Computed values

Compound, Symmetry, Functional, Atomic volume [Å3/atom], experiment
samarium orthoaluminate (SmAlO3), "Pnma, #62", r²SCAN, 10.4, volume = 10.46 Å³/atom (diffraction)
ZrSnTe, P4/nmm, r²SCAN, 24.6, -
Ca3Cu4Si4, "Immm, #71", r²SCAN, 17.2, -
ScIn3S6, "I4_1/amd, #141", HSE, 23.7, -
Li2Ag5Ga, "Pbam, #55", r²SCAN, 16.2, -
BiZrRuO6, P312, r²SCAN, 13.5, -
Zr4Ta2C5, "C2/m, #12", r²SCAN, 13.4, -
ReNi7, "Fm-3m, #225", r²SCAN, 11.0, -